First-principles data

* rutile GeO2 (P4_2/mnm): WC (remark: doubtful: it includes the strain energy of another functional's geometry) formation enthalpy -1.71 eV atom⁻¹ [measured: formation enthalpy -580.1 kJ/mol (298.15 K)]
* Hf3ZrN4 (Imm2), (100)-oriented surface, 6.3 Å film: r2SCAN+rVV10 E_vac − E_F 4.12 eV
* TiNbB2 (Amm2), V(B)^× (site 2 of 2), 28-atom cell, from the pure elements: LAK (remark: doubtful: it includes the strain energy of another functional's geometry) E_f 3.29 eV
* Al3GaO6 (Cm): revPBE+D3 mixing enthalpy with respect to C2/m Al2O3 and C2/m Ga2O3 -0.270 meV per atom
* zinc-blende BP (F-43m), (110) surface, 20.8 Å film: AM05 ionisation energy 5.37 eV
* SbAsTa2O8 (P1): DFT (PBEsol) polycrystalline P-wave velocity 4.508 km s⁻¹, aggregate shear-wave velocity V_S 2.657 km s⁻¹, Debye temperature from elastic constants 372.7 K
* NbSe2 (P63/mmc), sheet, 3 layers: DFT-LDA E_vac − E_F 5.27 eV
* rhombohedral BiFeO3 (R3c): DFT (PBE) (remark: not the ground state; doubtful) average DOS within approximately ±0.4 eV of the Fermi level 0.581 states/eV per atom